Calculated properties

With r²SCAN+D3(BJ), we obtain for AlSCl (P3m1) (+0.5% uniaxial strain along [1-100]) a volume of 23 Å³/atom.

With DFT-r2SCAN, we obtain for D03 Mg3Y a volume of 24 Å³/atom.

With DFT-HSE06, we obtain for CuIn3As2S2 (P-4m2) a volume of 25 Å³/atom.

Calculations on Cd2Hg3Zn3Te8 (P3m1) with Stillinger-Weber (force field) yield a volume of 32 Å³/atom.

With AM05, we obtain for Pd5Pb (R32) a volume of 16 Å³/atom.

Calculations on In3Al2GaSb6 (C2/m) with DFT-r2SCAN yield a volume of 26 Å³/atom.

Calculations on GeSbTe3 (R-3) with HSE06+D3(BJ) yield a volume of 30 Å³/atom.

Calculations on Be4Se3O (P-43m) (uniaxial strain ε = -1% along [110]) with DFT (LDA) yield a volume of 13 Å³/atom.

Calculations on ordered ZnS0.5Se0.5 (I-42d) (under biaxial strain of +0.5% in the (110) plane) with DFT-r2SCAN yield a volume of 21 Å³/atom.

With DFT-r2SCAN, we obtain for Ca2Co3Cu (R-3m) a volume of 16 Å³/atom.

With PET-OMat-S+D3(BJ) (machine-learned potential), we obtain for Al2GaP3Ge3S3 (P31m) a volume of 21 Å³/atom.

With DFT-HSE06, we obtain for Li2CuRh3S6 (R-3) a volume of 15 Å³/atom.

With DFT-HSE06, we obtain for Rb6ICl5 (P-62m) a volume of 39 Å³/atom.

Calculations on Co4Ni (Immm) with DFT-HSE06 (remark: doubtful: the cell isn't fully relaxed) yield a volume of 12 Å³/atom.

With PET-OMat-S (machine-learned potential), we obtain for CdIn4P4Se (R3m) a volume of 27 Å³/atom.

Calculations on Ga4P3Sb (P-43m) with GFN1-xTB (tight binding) yield a volume of 24 Å³/atom.

With DFT-PBEsol, we obtain for Mg2Zr2Zn (I4/mmm) a volume of 20 Å³/atom.

Calculations on HfZr2In9 (Fmmm) with DFT-PBEsol yield a volume of 22 Å³/atom.

With DFT-PBEsol, we obtain for SnGeMnTe4 (Cm) a volume of 27 Å³/atom.

With rVV10, we obtain for SnHgSe2 (P6_3mc) a volume of 31 Å³/atom.

With DFT-PBEsol, we obtain for NbCoSi (F-43m) a volume of 14 Å³/atom.

Calculations on AgCuZn2 (P6_3/mmc) with DFT-r2SCAN yield a volume of 15 Å³/atom.

Calculations on ordered Mg0.5Zn1.5Pd (P6/mmm) with OFR2 yield a volume of 16 Å³/atom.

Calculations on TiPt2S2Se4 (P3m1) with HSE06+D3(BJ) yield a volume of 19 Å³/atom.

With optB88-vdW, we obtain for TlInRuH6 (P312) a volume of 13 Å³/atom.

Calculations on GaBi3Se3Te3 (Pm) with r²SCAN+rVV10 yield a volume of 30 Å³/atom.

With r²SCAN-L, we obtain for AlBN2 (P-4m2) (at 5 GPa) a volume of 8 Å³/atom.

With r²SCAN+rVV10, we obtain for LaPtNiSi (R3m) a volume of 19 Å³/atom.

Calculations on Al5P2As3 (I-4m2) (at 1.5 GPa) with DFT (LDA) yield a volume of 21 Å³/atom.

Calculations on dhcp palladium (uniaxial strain ε = -0.8% along [11-20]) with vdW-DF-cx yield a volume of 15 Å³/atom. Measurements on unstrained Pd (Fm-3m) find a volume of 14.75 Å³/atom (diffraction).

With DFT-PBEsol, we obtain for PbFBr (P4/nmm) a volume of 22 Å³/atom. In the lab, it shows a volume of 22.10 Å³/atom (diffraction).

Calculations on SrAgCu2 (R-3m) with DFT-r2SCAN yield a volume of 22 Å³/atom.